Computed values

Within the study of adsorption in HSE06+D4 (starting from r²SCAN's structures), BaNi2P4(121) surface (space group Immm) is found to have an energy of adsorption of COOH from the D4-corrected HSE06 hybrid functional of -0.96 eV, a HSE06+D4 adsorption energy difference (COOH minus HCOO) of 0.69 eV and an energy of adsorption of HCOO from the D4-corrected HSE06 hybrid functional of -1.65 eV. Within DFT-r2SCAN, Ca3InO(211) surface (space group Pm-3m) is found to have a vacuum work function of 2.82 eV. A neutral aluminum vacancy in CaPtAl (space group Pnma) was studied in DFT-r2SCAN, where its M_tot(with vacancy) − M_tot(pristine) equals 0.00 μB. Within DFT-r2SCAN, Heusler Ni2MnSn is found to have a heat of formation of -0.23 eV per atom. Experimentally, Ni2MnSn (Fm-3m) has a formation enthalpy of -118.8 kJ/mol, or -0.3078 eV/atom (298 K, direct reaction calorimetry). HfZrN(011) surface (space group Pmn21) was studied in DFT-r2SCAN (remark: on the Zr side of (011), next to Zr), where its r2SCAN activation energy for dissociation of adsorbed H2O equals 0.04 eV and its transition-state (TS) energy for H2O splitting at the r2SCAN level equals -1.116 eV. Within r²SCAN+rVV10, Pd2S3 (space group Cmcm) is found to have a mean atomic volume of 20.0 Å3/atom. Within DFT-r2SCAN, Ca3Ni4B4N3 (space group I4/mmm) is found to have a compression modulus of 152 GPa. LaNi3 (space group R-3m) was studied in DFT-r2SCAN, where its γ (most stable face and termination) equals 0.87 J/m^2 and its electron work function for the energetically most favorable surface orientation and termination equals 2.30 eV. MnFe4Al3 (space group P4/mmm) was studied in DFT-r2SCAN, where its average vacancy-set energy equals 1.41 eV. Within DFT-HSE06, Fe2O(PO4) (space group C2/c) is found to have a largest site-resolved magnetic moment of 3.96 μB, a Js of 0.00 T and a min(E_non-FM) − EFM of -55 meV per magnetic atom. Experimentally, Fe2O(PO4) (Pnma) has an ordered moment of 4.22 μB (for Fe, the larger of two iron sites, at 12.1 K). Within r²SCAN+rVV10, NaNb6Te8 (space group P-3) is found to have a γ (most stable face and termination) of 0.33 J/m^2 and an electron work function for the energetically most favorable surface orientation and termination of 4.74 eV. sodium tellurite(100) surface (space group P21/c) was studied in DFT-r2SCAN, where its VBM depth below vacuum equals 4.96 eV.